DFT results

According to LDA, calcium cadmium zinc selenide (CaCd2Zn2Se5) (space group R3m, no. 160) has a volume of 26 Å³/atom. According to TASK, GaAlN2 (space group P4/nmm) has a calculated smallest direct gap of 3.793 eV. According to spline MEAM (force field), open-framework Si (Si24) (+2.25% shear deformation between [010] and [001]) has an energy relative to the unstrained cell of 1.089 meV/atom and a shear stress of 0.737 GPa. At the r2SCAN level, CsCl-type RuAl ((110)-plane biaxial strain: +1.5%) shows a volume of 14 Å³/atom. As measured, unstrained RuAl (Pm-3m) has a volume of 13.39 Å³/atom (diffraction). At the PET-MAD-S 1.6+D3(BJ) (machine-learned potential) level, RbTaF6 (space group Fm-3m) (+1% uniaxial strain along [111]) shows an energy relative to the unstrained cell of 0.094 meV/atom and a uniaxial stress, positive in tension of 0.130 GPa. According to r2SCAN, TiIrP (space group F-43m) (at 2 GPa) has a lowest optical phonon at the zone centre (negative if imaginary) of 258.9 cm⁻¹. At the HSE06+D3 level, La2S2BrI (space group Pmm2, no. 25) shows a density of 4.127 g/cm³, a mean distance to the nearest neighbour of 2.924 Å, a lattice constant a of 4.477 Å, a lattice constant b of 5.481 Å and a mean distance from the La site to its 6 nearest neighbours of 2.937 Å. At the r2SCAN level, strontium zinc oxide (SrZn2O3) (space group Immm, no. 71) shows a formation energy of -2.1 eV/atom. According to PET-OMat-S (machine-learned potential), Ti4SiC2As (space group P-6m2, no. 187) has a shear modulus (Hill average) of 96.92 GPa, a Young's modulus (Hill average) of 242.9 GPa, an elastic constant C11 of 251.3 GPa, an elastic constant C12 of 101.1 GPa, an elastic constant C13 of 117.1 GPa and an elastic constant C33 of 316.3 GPa. According to PBEsol, Cd4ZnSe2Te3 (space group R3m, no. 160) has a lowest optical phonon at the zone centre (negative if imaginary) of 21.86 cm⁻¹, a mean lattice thermal conductivity at 300 K of 3.567 W/(m K), a lattice thermal conductivity across the c axis at 300 K of 3.817 W/(m K) and a mean lattice thermal conductivity at 300 K with a single isotope of each element of 3.614 W/(m K). At the HISS+SOC level, intermetallic LaAgGa2Al (space group Imm2, no. 44) shows a calculated band gap of 0.0 eV. At the PBEsol level, molybdenum ruthenium silicide (MoRu5Si4) (space group P4/mmm, no. 123) (remark: without LO-TO splitting) shows a highest zone-center phonon of 465 cm-1. According to PET-OMat-S (machine-learned potential), Rb2Zn2PAs (space group P-6m2, no. 187) has a bulk modulus of 33 GPa. According to r2SCAN, CaGa2P2O7 (space group R32, no. 155) (lattice fixed to that of CaGa2As2O7) has a lowest optical phonon at the zone centre (negative if imaginary) of 45.23 cm⁻¹. At the HSE06 level, Ti4Zn (space group I4/mmm) (+1.2% biaxial strain in the (100) plane) shows a density of states within about 0.2 eV of the Fermi level of 0.770 states/eV per atom, an energy relative to the unstrained cell of 3.845 meV/atom and a mean in-plane stress, positive in tension of 2.926 GPa. At the HISS+SOC level, Y3AsTe2 (space group P-3m1, no. 164) (+1.5% (0001) biaxial strain, out-of-plane dimension fixed) shows a calculated band gap of 0.0 eV. At the HISS level, ZnGa2SiAsP3 (space group Cm, no. 8) shows a highest zone-centre vibration of the computed cell of 497.5 cm⁻¹ and an energy of mixing from ZnGa2SiAs4 and ZnGa2SiP4 in the I-42m structure of 4.507 meV/atom. According to PET-OMat-S (machine-learned potential), intermetallic W2IrRh (space group P4/mmm, no. 123) (remark: without LO-TO splitting) has a highest zone-center phonon of 187 cm-1. At the r2SCAN+SOC level, intermetallic MgY2Rh2 (space group Immm, no. 71) (at p = 3 GPa) shows a calculated band gap of 0.0 eV. At the PBEsol level, strontium calcium lead sulfide (Sr3Ca3PbS8) (space group R-3m, no. 166) shows a shear modulus (Hill average) of 29.56 GPa, a Young's modulus (Hill average) of 73.65 GPa, an elastic constant C11 of 84.33 GPa, an elastic constant C12 of 26.95 GPa and an elastic constant C13 of 32.28 GPa. According to PBEsol, Pd3Cu (space group Pm-3m) has a calculated band gap of 0.0 eV. According to HISS, mercury phosphide (HgP2) (space group C2/m, no. 12) has a calculated band gap of 0.0 eV. According to r2SCAN, CdGa4As4Te (space group R3m, no. 160) has a density of 5.475 g/cm³, a mean distance to the nearest neighbour of 2.498 Å, a lattice constant a of 4.084 Å, a lattice constant c of 51.56 Å and a mean distance from the As site to its 4 nearest neighbours of 2.486 Å. At the HSE06 level, indium scandium oxide (In3ScO6) (space group R-3, no. 148) shows a calculated band gap of 3.5 eV. According to PBEsol, intermetallic ScHf4Cu (space group P4/mmm, no. 123) has a density of states within about 0.2 eV of the Fermi level of 1.169 states/eV per atom, a shear modulus (Hill average) of 43.75 GPa, a Young's modulus (Hill average) of 114.0 GPa, an elastic constant C11 of 171.8 GPa, an elastic constant C12 of 51.80 GPa and an elastic constant C13 of 79.52 GPa. According to optB86b-vdW, intermetallic SrMg2Sn2 (space group I4/mmm, no. 139) has a volume of 29 Å³/atom. According to r2SCAN, Cd5SSe4 (space group R3m, no. 160) (remark: without LO-TO splitting) has a highest zone-center phonon of 276 cm-1. At the PET-OMAD-S (machine-learned potential) level, scandium gallium nitride (Sc4GaN5) (space group Immm, no. 71) shows a volume of 11 Å³/atom. At the PBEsol level, aluminum indium oxide (AlIn3O4) (space group Amm2, no. 38) (remark: doubtful) shows a static dielectric constant of 11. At the PBEsol level, TiRuCN (space group R-3m, no. 166) shows a calculated band gap of 0.0 eV. At the r2SCAN level, Ti2HgI2Br2 (space group C2/m, no. 12) (remark: doubtful: the gap is so narrow that the bands may be inverted) shows a hole mass (harmonic mean over directions) of 1.845 m_e. According to LDA, strontium telluride (SrTe) (space group P63/mmc, no. 194) (at p = 3 GPa) (remark: without LO-TO splitting) has a highest zone-center phonon of 180 cm-1.